Q: What does PBEsol give for tetragonal zinc diphosphide?
A: The a-axis lattice constant is 5.027 angstrom, the unit-cell edge length c is 18.37 angstrom, the theoretical density is 3.644 g/cm³, the nearest-neighbor distance averaged over all atoms is 2.226 angstrom and the closest atom–atom distance is 2.172 angstrom.
Experimentally, it has a = 5.08, c = 18.59 Å (diffraction) and a density of 3.51 g/cm³ (tetragonal).

Q: What does r2SCAN give for HfTiCN (P4mm)?
A: The a-axis lattice constant is 3.150 angstrom and the unit-cell edge length c is 8.885 angstrom.

Q: What does PBEsol give for Zn substituting for In in InAl5N6 (P3m1) (1 in 4)?
A: The a-axis lattice constant is 3.139 angstrom, the unit-cell edge length c is 15.60 angstrom, the mean dopant-site bond length (CN = 4) is 1.986 angstrom and the relative change in mean atomic volume is -1.466 %.

Q: What does PBEsol give for HfSiO4 (hafnium silicate) (Cmmm)?
A: The a-axis lattice constant is 6.330 angstrom, the unit-cell edge length b is 6.501 angstrom and the unit-cell edge length c is 2.945 angstrom.

Q: What does PBEsol give for S incorporated on the N sublattice in B1 aluminum nitride (1 of 16 replaced)?
A: The a-axis lattice constant is 4.132 angstrom, the mean dopant-site bond length (CN = 6) is 2.233 angstrom and the relative change in mean atomic volume is 6.303 %.

Q: What does PBEsol give for IrO2 (iridium oxide) (Cmmm) (at a (110) biaxial strain of +1%)?
A: The a-axis lattice constant is 6.294 angstrom, the unit-cell edge length b is 6.406 angstrom and the unit-cell edge length c is 3.197 angstrom.

Q: What does r²SCAN+D3(BJ) give for ZrPbBr6 (P312)?
A: The a-axis lattice constant is 7.169 angstrom, the unit-cell edge length c is 6.301 angstrom, the theoretical density is 4.606 g/cm³, the nearest-neighbor distance averaged over all atoms is 2.686 angstrom and the average spacing between adjacent layers is 6.301 angstrom.

Task: estimate the r2SCAN result for Hf incorporated on the Ti sublattice (site 3 of 5) in Al10RuTi5 (P4mm) (dopant: Hf, 20%).
Answer: a-axis lattice constant 3.929 angstrom, unit-cell edge length c 16.34 angstrom, mean dopant-site bond length (CN = 12) 2.868 angstrom and relative change in mean atomic volume 2.088 %

Task: estimate the PBE result for Ge2SiC (P3m1).
Answer: a-axis lattice constant 3.592 angstrom, unit-cell edge length c 6.088 angstrom, theoretical density 4.524 g/cm³, nearest-neighbor distance averaged over all atoms 2.133 angstrom and closest atom–atom distance 2.030 angstrom

Task: estimate the PBE result for NaScAg2As2 (P-62m).
Answer: a-axis lattice constant 6.982 angstrom, unit-cell edge length c 8.575 angstrom, theoretical density 5.965 g/cm³, nearest-neighbor distance averaged over all atoms 2.756 angstrom and mean nearest-neighbour (NN) distance of arsenic for a coordination number of 9 2.868 angstrom

Task: estimate the PBEsol result for a (10-10)-cut slab of ordered Ga0.5Al0.5 (t_film ≈ 8 Å, surface ∥ parent {211}_cubic).
Answer: a-axis lattice constant 2.866 angstrom, unit-cell edge length b 14.32 angstrom, nearest-neighbor distance averaged over all atoms 2.761 angstrom and geometric thickness (center to center of the outermost atoms) 7.266 angstrom

Task: estimate the PBEsol result for Cu substituting for Mg in diopside (CaMgSi2O6) (C2/c) (1 in 4).
Answer: a-axis lattice constant 9.812 angstrom, unit-cell edge length b 8.939 angstrom, unit-cell edge length c 5.243 angstrom, mean dopant-site bond length (CN = 6) 2.094 angstrom and relative change in mean atomic volume 0.191 %

Task: estimate the PBEsol result for rock-salt barium telluride.
Answer: a-axis lattice constant 6.948 angstrom, theoretical density 5.247 g/cm³, nearest-neighbor distance averaged over all atoms 3.474 angstrom and closest atom–atom distance 3.474 angstrom
Experimentally, it has a = 6.99 Å (rock-salt, 298 K) and a density of 5.13 g/cm³ (298 K).

Task: estimate the LDA result for Al5Co2 (C2/m).
Answer: a-axis lattice constant 11.64 angstrom, unit-cell edge length b 2.670 angstrom, unit-cell edge length c 6.226 angstrom, theoretical density 4.545 g/cm³, nearest-neighbor distance averaged over all atoms 2.451 angstrom and conventional unit cell angle β 107.3 deg
Experiment gives Al5Co2 (P63/mmc) a density of 4.329 g/cm³ (X-ray).

Task: estimate the r2SCAN result for V2CSi (R-3m).
Answer: a-axis lattice constant 2.879 angstrom, unit-cell edge length c 19.10 angstrom, theoretical density 5.159 g/cm³, nearest-neighbor distance averaged over all atoms 2.165 angstrom and closest atom–atom distance 2.004 angstrom

Task: estimate the r2SCAN result for In incorporated on the Cd sublattice in ordered Cd0.5Zn0.5S (P-4m2) (dopant: In, 25%).
Answer: a-axis lattice constant 3.977 angstrom, unit-cell edge length c 5.783 angstrom, mean dopant-site bond length (CN = 4) 2.600 angstrom and relative change in mean atomic volume 2.325 %

Q: What does PBEsol give for Ir2BaP2 (I4/mmm)?
A: The a-axis lattice constant is 3.940 angstrom and the unit-cell edge length c is 12.56 angstrom.
When Ir2BaP2 (I4/mmm) is measured, a = 3.946, c = 12.572 Å (diffraction).

Task: estimate the PBEsol result for O incorporated on the N sublattice in Ge3N4 (germanium nitride) (I-43d) (1 of 16 replaced).
Answer: a-axis lattice constant 6.847 angstrom, mean dopant-site bond length (CN = 3) 1.932 angstrom and relative change in mean atomic volume 1.752 %

Task: estimate the PBE result for a (110)-cut slab of AgLi (ca. 11 Å thick).
Answer: a-axis lattice constant 3.174 angstrom, unit-cell edge length b 4.489 angstrom, nearest-neighbor distance averaged over all atoms 2.708 angstrom and geometric thickness (center to center of the outermost atoms) 9.272 angstrom

Q: What does rev-vdW-DF2 give for CrPI (R3m)?
A: The a-axis lattice constant is 3.537 angstrom, the unit-cell edge length c is 18.52 angstrom, the theoretical density is 5.212 g/cm³, the nearest-neighbor distance averaged over all atoms is 2.500 angstrom and the average spacing between adjacent layers is 6.172 angstrom.

Q: What does PBE give for Sb substituting for As (5-fold site) in LaIr2As2 (Cmme) (1 in 12)?
A: The a-axis lattice constant is 6.101 angstrom, the unit-cell edge length b is 6.378 angstrom, the unit-cell edge length c is 9.955 angstrom, the mean dopant-site bond length (CN = 5) is 2.711 angstrom and the relative change in mean atomic volume is 1.993 %.

Task: estimate the r2SCAN result for Pb incorporated on the B sublattice (site 3 of 5) in GaB5P3As3 (P3m1) (1 of 15 replaced).
Answer: a-axis lattice constant 3.444 angstrom, unit-cell edge length c 17.19 angstrom, mean dopant-site bond length (CN = 4) 2.558 angstrom and relative change in mean atomic volume 5.938 %

Q: What does PBE give for TlMgH3 (Pm-3m)?
A: The a-axis lattice constant is 4.039 angstrom.

Q: What does PBEsol give for Sc incorporated on the Ta sublattice (8-fold site) in hexagonal pentatantalum trisilicide (1 of 20 replaced)?
A: The a-axis lattice constant is 7.474 angstrom, the unit-cell edge length c is 5.229 angstrom, the mean dopant-site bond length (CN = 8) is 2.646 angstrom and the relative change in mean atomic volume is 0.319 %.

Q: What does PBE give for ordered Hf0.5Ti0.5Si (P21/m)?
A: The a-axis lattice constant is 5.142 angstrom, the unit-cell edge length b is 3.713 angstrom, the unit-cell edge length c is 6.751 angstrom, the theoretical density is 7.282 g/cm³, the nearest-neighbor distance averaged over all atoms is 2.537 angstrom and the conventional unit cell angle β is 90.96 deg.

Q: What does PBEsol give for Cu incorporated on the Ca sublattice in PbCaS2 (R-3m) (1 of 7 replaced)?
A: The a-axis lattice constant is 4.051 angstrom, the unit-cell edge length c is 20.16 angstrom, the mean dopant-site bond length (CN = 6) is 2.742 angstrom and the relative change in mean atomic volume is -1.836 %.

Q: What does PBE give for Cl incorporated on the Se sublattice (site 2 of 2) in ordered PbS0.4Se0.6 (C2/m) (dopant: Cl, 16.7%)?
A: The a-axis lattice constant is 14.51 angstrom, the unit-cell edge length b is 4.315 angstrom, the unit-cell edge length c is 10.68 angstrom, the mean dopant-site bond length (CN = 6) is 3.189 angstrom and the relative change in mean atomic volume is 0.582 %.

Q: What does PBEsol give for SnSiO4 (C2221)?
A: The a-axis lattice constant is 7.191 angstrom, the unit-cell edge length b is 7.214 angstrom, the unit-cell edge length c is 7.469 angstrom, the theoretical density is 3.613 g/cm³ and the nearest-neighbor distance averaged over all atoms is 1.693 angstrom.

Q: What does PBEsol give for Zr incorporated on the Sc sublattice (site 1 of 2) in InSc2YN4 (P4mm) (1 of 8 replaced)?
A: The a-axis lattice constant is 3.273 angstrom, the unit-cell edge length c is 9.285 angstrom, the mean dopant-site bond length (CN = 6) is 2.267 angstrom and the relative change in mean atomic volume is 0.221 %.

Task: estimate the PBEsol result for stannite-type SnHgCu2Se4.
Answer: a-axis lattice constant 5.824 angstrom and unit-cell edge length c 11.42 angstrom
As measured, it has a = 5.825 Å (tetragonal).

Q: What does PBE give for rutile MoO2 (P42/mnm)?
A: The a-axis lattice constant is 4.670 angstrom, the unit-cell edge length c is 3.200 angstrom, the theoretical density is 6.088 g/cm³, the nearest-neighbor distance averaged over all atoms is 2.013 angstrom and the closest atom–atom distance is 2.013 angstrom.
When it is measured, a = 4.847, c = 2.814 Å (diffraction). When MoO2 (P21/c) is measured, the density is 6.47 g/cm³ (given as specific gravity).

Q: What does rVV10 give for Pb incorporated on the Ru sublattice in ordered RuCl1.5Br1.5 (Amm2) (1 of 8 replaced)?
A: The a-axis lattice constant is 6.169 angstrom, the unit-cell edge length b is 10.79 angstrom, the unit-cell edge length c is 6.231 angstrom, the mean dopant-site bond length (CN = 6) is 2.910 angstrom and the relative change in mean atomic volume is 5.182 %.